First-principles data

tetragonal Sn4NiIr (space group P4/mmm) was studied in r²SCAN, where its enthalpy of formation equals -0.22 eV/atom.

Within PBEsol, MnAl (space group Pm-3m) is found to have a V/N of 12.4 Å³/atom.

trigonal Ge3Si2C(11-20) surface (space group P3m1) (9.2 Å thick film) was studied in HSE06 (remark: doubtful: it includes the strain energy of another functional's geometry), where its specific surface energy equals 0.53 J/m^2.

In experiments on bulk SnO2 (P42/mnm), the band gap is 3.6 eV (300 K, optical). The (001) surface of SnO2 (space group Pnma) (5.6 Å film) was studied in PBEsol, where its computed band gap E_g equals 1.47 eV.